DFT results

With r²SCAN, we obtain for Zr5Te (001) in C2/m an E_vac − E_F of 3.70 eV.
Calculations on Ba12Ga3O4 (311) in Im-3 with r2SCAN+rVV10 yield a surface energy σ of 0.59 J/m^2.
With PBEsol, we obtain for Sc5SiSe4 in I4/m a volume per atom of 19.7 Å³ per atom.
Calculations on TlAsSe3 in P21 with HSE06 yield a computed smallest direct gap of 1.73 eV.
With r²SCAN, we obtain for the (102) surface of Co5Si in Pmmn a surface energy σ of 2.00 J/m^2.
Calculations on Li_i in Ba2Si3O8 in P21 with a hydrogen-like model (on r2SCAN's band mass) (remark: a hydrogen-like estimate) yield a donor level below the CBM of 0.09 eV and a distance of the deepest charge transition level from the closer band edge of 0.09 eV.
Calculations on Al2Te3 in Cc with r²SCAN yield a magnetization M of 0.00 μ_B/atom.
Calculations on CaNi3 in R-3m with r²SCAN yield a calculated density of 6.33 g/cm³, an energy above the convex hull of competing phases of -4 meV per atom, a cohesion energy of 4.13 eV atom⁻¹ and a DOS at the Fermi level of 0.69 per eV per atom.
Calculations on CdGaSbTe in R3m with PBEsol yield a magnetization M of 0.00 μ_B/atom.
Calculations on KLaMo2O8 in C2/c with HSE06 yield a computed smallest direct gap of 4.98 eV, a calculated density of 4.55 g/cm³ and an energy above the convex hull of competing phases of 19 meV per atom.
With r2SCAN+rVV10, we obtain for Zr4As3 in I-43d a lowest formation energy of an A_B + B_A antisite defect pair of 5.08 eV.
Calculations on B2 ThTe (210) with r2SCAN+rVV10 yield a surface energy σ of 1.20 J/m^2.
Calculations on Si_In in In2SnO5 in Pnma with a hydrogen-like model (on r2SCAN's band mass) (remark: a hydrogen-like estimate) yield a HSE06 donor ionization energy of 0.01 eV and a HSE06 energy separation between the deepest defect level and the nearest band edge of 0.01 eV.
Calculations on Pt_B in B4C in Cm with r2SCAN, against HSE06's band edges yield a donor level below the CBM of 2.66 eV, an acceptor level above the VBM of 1.76 eV and a distance of the deepest charge transition level from the closer band edge of 1.76 eV.
With r²SCAN, we obtain for neutral V_In in InAlSe2 in I4/mcm a change in net magnetic moment per vacancy of 0.00 μ_B.
With r²SCAN, we obtain for S_i in TaNb4C4 in I4/m (remark: with one C atom pushed out of its site, with the framework broken) an interstitial sulfur binding energy of 0.19 eV.
Calculations on BaVTeO6 in P-31c with r²SCAN yield an equilibrium morphology flatness of 1.
With HSE06, we obtain for Pr3OsO7 in Cmcm a formation energy per atom of -2.72 eV atom⁻¹.
With r²SCAN, we obtain for Nb3Tc (112) in P4/mmm an E_vac − E_F of 3.59 eV.
With HSE06, we obtain for Y3GaO6 in Cmc21 a computed smallest direct gap of 5.57 eV and a computed band gap with SOC of 5.44 eV. In experiments on it, the band gap is 5.49 eV (powder, UV-visible absorption).
Calculations on Li5GeP3 (100) in C2/c with the study of adsorption in HSE06+D4 (starting from r2SCAN's structures) yield a S adsorption energy (HSE06+D4) of -0.79 eV.
With r2SCAN+rVV10, we obtain for Rb2LiTlCl6 in Fm-3m a calculated density of 3.74 g/cm³, an energy above the convex hull of competing phases of 4 meV per atom and a cohesion energy of 3.12 eV atom⁻¹.
Calculations on zincblende MgTe with vdW-DF3-opt2 yield a volume per atom of 33.9 Å³ per atom. Measurements on MgTe (P63mc) find a volume of 32.42 Å³/atom (diffraction).
With r²SCAN, we obtain for ScMgIn (30-31) in P-62m an E_vac − E_F of 3.91 eV.